First-principles data

Within PET-OMat-S (machine-learned potential), the (11-20) facet of Si2CGe (R3m) (5.3 Å slab) is found to have a surface energy of 1.20 J/m².
Within vdW-DF, a neutral selenium vacancy (VSe) in ordered MoSe0.5Te1.5 (P3m1) (supercell size: 24 atoms) is found to have a net spin moment of the cell of 0.092 μB and a largest spin moment on one atom of 0.033 μB.
Within DFT-PBE, ordered Mg0.25Cd0.75O (Pm-3m) is found to have a bulk modulus of 129 GPa.
HfZrTi6O16 (P1) was studied in DFT (LDA) (remark: doubtful: it includes the strain energy of another functional's geometry), where its energy of mixing from HfTi3O8 and ZrTi3O8 in the Cm structure equals -0.120 meV/atom.
In experiments on bulk Li2CO3 (C2/c), the optical gap is 7.5 eV (roughly, between 7.1 and 7.6 eV by the onset's assumed shape, at 295 K, by reflection electron energy loss spectroscopy). Within PBE0@PBE, the (001) facet of zabuyelite (Li2CO3) (11.5 Å slab) is found to have a computed smallest direct gap of 7.665 eV.
GeSn2S3Se3 (Cm) was studied in PBE0@PBE, where its computed smallest direct gap equals 1.982 eV.
In the lab, ZrO2 (monoclinic, P21/c) shows a mean surface energy of 2.9 J/m² (surface enthalpy, hydrated surface, averaged over facets, calorimetry on nanoparticles). The (010) facet of ZrO2 (Pca21) (15.2 Å slab) was studied in DFT (LDA) (remark: doubtful: it includes the strain energy of another functional's geometry), where its surface energy equals 2.12 J/m².
Within rSCAN, substitutional molybdenum on the vanadium site (Mo_{V}) in 211 MAX phase V2AlC (1 of 16 replaced) is found to have a density of states within about 0.4 eV of the Fermi level of 0.532 states/eV per atom.
The (010) facet of Fe5CoNi2 (Cmm2) (9.6 Å slab) was studied in vdW-DF-cx, where its magnetic moment equals 1.96 μB per atom.
Substitutional antimony on the germanium site (SbGe) in ordered Ge0.125Si0.875 (P3m1) (1 of 4 replaced) was studied in SevenNet-0 (machine-learned potential), where its substitution energy equals 0.49 eV.
Mg3SSeTe (Imm2) was studied in DFT (r2SCAN) (remark: doubtful: it includes the strain energy of another functional's geometry), where its formation energy equals -1.36 eV per atom.
Within DFT (LDA), a neutral Al-on-Mo antisite in MoAl5 (P6322) (48-atom cell, Mo-rich) (remark: doubtful: it includes the strain energy of another functional's geometry) is found to have a formation energy of 2.70 eV.
Within PBE+D3(BJ), ordered In0.5Al0.5N (Cm) is found to have a formation energy of -0.78 eV per atom.
In3AlAs2PSb (Amm2) was studied in hybrid DFT (HSE06), where its computed band gap equals 0.72 eV.
Within DFT (LDA), substitutional scandium on the tantalum site (ScTa) in TaNbS3Se (P3m1) (1 of 4 replaced) (remark: doubtful: it includes the strain energy of another functional's geometry) is found to have a substitution energy of -0.50 eV.
Within DFT (r2SCAN), the (100) surface of C49 TiSi2 (Cmcm) (7.0 Å film) is found to have a density of states within about 0.2 eV of the Fermi level of 0.542 states/eV per atom.
Within DFT-PBE, the (110) facet of zinc blende Si0.5Ge0.5 (F-43m) (5.9 Å film with H-terminated surfaces) is found to have an ionization energy of 4.67 eV.
Within DFT-PBEsol, the (11-20) facet of TiCrC2 (R-3m) (5.9 Å slab) (remark: doubtful) is found to have a surface energy of 3.11 J/m².
A two-dimensional (2D) nanosheet of ordered InSe0.5S0.5 (Pm) (2L) was studied in r2SCAN+D3(BJ), where its ionization energy equals 6.09 eV.
A neutral selenium vacancy (VSe) (next to 4 Cd) in MgCd3Se2Te2 (Pm) (supercell size: 32 atoms) was studied in DFT-PBEsol, where its mean outward shift of the defect site's first shell of neighbours equals -0.081 Å and its largest shift of a host atom equals 0.873 Å.
The (100) surface of SrZnNF (P4/nmm) (5.5 Å film) was studied in DFT-PBE, where its computed band gap equals 0.73 eV.
Within DFT (r2SCAN), the neutral hydrogen interstitial (H_{i}) in NaYbS2 (R-3m) (supercell size: 28 atoms) (remark: 4f levels left out; 4f moments left out) is found to have a net spin moment of the cell of 1 μB and a largest spin moment on one atom of 0.208 μB.
Within DFT (LDA), a two-dimensional (2D) nanosheet of TaMoSe3S (remark: doubtful) is found to have a work function of 5.78 eV.
Within r2SCAN+D3(BJ), a neutral Se vacancy (site 1 of 4) in WMo3Se8 (P-6m2) (36-atom cell, from the pure elements) is found to have a formation energy of 3.32 eV.